First-principles data

HSE06@PBE gives the (010) surface plane of ordered Cd0.5Zn0.5Se [Pmc21] (7.2 Å film) a calculated smallest direct gap of 2.445 eV. Experimentally, bulk Cd0.5Zn0.5Se (alloy, F-43m) has a band gap of 2.1 eV (experimental value quoted from Adachi's 2009 compilation).